First-principles data

tetragonal Sr2TiPbO6 [P4/mmm, #123], at the lattice parameters of Ba2TiPbO6 by r2SCAN meta-GGA → computed smallest direct gap 1.584 eV
monoclinic TaVO5 [Cm, #8], uniaxially strained by +3% along [100] by DFT (PBEsol) → computed smallest direct gap 1.678 eV
ZnIn2SnO6 [P-6m2] by DFT (PBEsol) → computed band gap 0.00 eV
BiInSb4Te9, sheet, +0.8% biaxial strain in its plane by DFT (PBEsol) (remark: doubtful) → electron affinity 4.61 eV
hexagonal TiWAl [P-6m2, #187], external pressure of 7.5 GPa by EAM (force field) → volume 16.9 Å³ per atom
tetragonal Cd4S2SeTe [P4mm, #99] by rev-vdW-DF2 → formation energy -0.45 eV per atom
tetragonal Mn4Ga5Sn [P4/m, #83] by DFT (PBE) → formation energy 0.03 eV per atom
trigonal Ge2Si [P-3m1, #164] by PET-OMAD-S (machine-learned potential) → volume 21.7 Å³ per atom
simple cubic Bi [Pm-3m] by DFT (PBE) → volume 35.2 Å³ per atom [expt.: Bi (R-3m): volume 35.07 Å³/atom (78 K, diffraction)]
MoVS4 [P-6m2], on the lattice of MoVSe4 by rev-vdW-DF2 (remark: doubtful: the average over energy may be far from the value at the Fermi level itself, and can even change the other way) → density of states within about 0.2 eV of the Fermi level 0.293 states/eV per atom
orthorhombic TiHfSi2 [Pmm2, #25], at the lattice parameters of TiTaSi2 by RPBE → density of states within about 0.2 eV of the Fermi level 0.558 states/eV per atom, mean Fermi velocity 4.055 10⁵ m/s
spinel CdCr2Se4 [Fd-3m] by DFT-LDA → net magnetic moment 0.86 μB per atom [expt.: saturation moment per atom 0.8443 μB (single crystal, 4.5 K, dc saturation magnetization at 60 kOe)]
cubic calcium hexaboride (CaB6) [Pm-3m, #221], (110) biaxial strain, ε_∥ = +2.4%, ε_⊥ = 0 by DFT (PBE) → mean distance to the nearest neighbour 1.902 Å, shortest distance from B to its first shell of neighbours 1.701 Å, longest distance from B to its first shell of neighbours 1.774 Å
cubic strontium manganite (SrMnO3) [Pm-3m, #221] by SevenNet-0 (machine-learned potential) (remark: not the ground state) → energy relative to the P63/mmc structure 29.08 meV/atom
trigonal CdZnSe2 [P3m1, #156] by PBE0 → computed band gap 2.44 eV [expt.: CdZnSe2 (alloy, F-43m): band gap 2.1 eV (experimental value quoted from Adachi's 2009 compilation)]
tetragonal TaCuAl2 [I4/mmm, #139], at the lattice parameters of TaTiAl2 by DFT (PBEsol) → density of states within about 0.2 eV of the Fermi level 1.201 states/eV per atom, mean Fermi velocity 2.618 10⁵ m/s
β-lutetium pyrosilicate, +2% isotropic strain within the (001) plane by DFT (PBE) → mean electron effective mass 0.47 electron masses
L10 FeNi [P4/mmm, #123] by DFT (PBEsol) → net magnetic moment 1.60 μB per atom [expt.: Fe0.5Ni0.5 (alloy, Fm-3m): saturation moment per atom 1.65 μB (magnetisation)]
tetragonal BaCaTi2O6 [P4/mmm, #123], external pressure of 3 GPa by DFT (PBE) → lattice constant a 5.577 Å, lattice constant c 3.927 Å, density 5.018 g/cm³, mean distance to the nearest neighbour 2.128 Å, mean distance from the Ti site to its 6 nearest neighbours 1.970 Å
ε-iron, under uniaxial strain of +3% in the [11-20] direction, other dimensions fixed by EAM (force field) (remark: without LO-TO splitting) → highest zone-center phonon frequency 251 cm⁻¹
TaNb6N7 [P-6m2] by DFT (PBE) → volume 10.9 Å³ per atom
In4NPAs2 [R3m], -4.5% uniaxial strain along [0001] by DFT (PBE) → mean transverse strain 1.302 %
orthorhombic CrCTe [Pmn2_1, #31], -1% isotropic strain within the (010) plane by DFT (PBE) → net magnetic moment 0.73 μB per atom
trigonal zirconium molybdate (ZrMo2O8) [P-3m1, #164], +1.5% isotropic strain within the (0001) plane by HSE06@PBE → computed smallest direct gap 4.935 eV
trigonal MgCdHgSe3 [P3m1, #156] by DFT (PBEsol) → volume 27.7 Å³ per atom
SiGeS2Se2, sheet by DFT (PBE) → density of states within about 0.2 eV of the Fermi level 0.189 states/eV per atom
hexagonal W2MoN3 [P-6m2, #187] by DFT-LDA → formation energy -0.60 eV per atom
B2 TiPt [Pm-3m, #221] by WC → density of states within about 0.2 eV of the Fermi level 1.409 states/eV per atom, mean Fermi velocity 3.938 10⁵ m/s
Nb2Se3Te [P3m1], +2% biaxial strain in the (0001) plane by PBE+D3(BJ) → strain normal to the (0001) plane -1.063 %
monoclinic In5AlAs6 [Cm, #8], uniaxially strained by +1.5% along [100] by revPBE+D3(BJ) (remark: doubtful: the gap is so narrow that the bands may be crossed or inverted) → computed band gap 0.05 eV
trigonal LuAlP2 [P3m1, #156] by DFT (PBE) → volume 25.0 Å³ per atom
HfO2 [Pca21], -2.4% uniaxial strain along [010] by vdW-DF → energy relative to the unstrained cell 6.372 meV/atom, uniaxial stress, positive in tension -7.161 GPa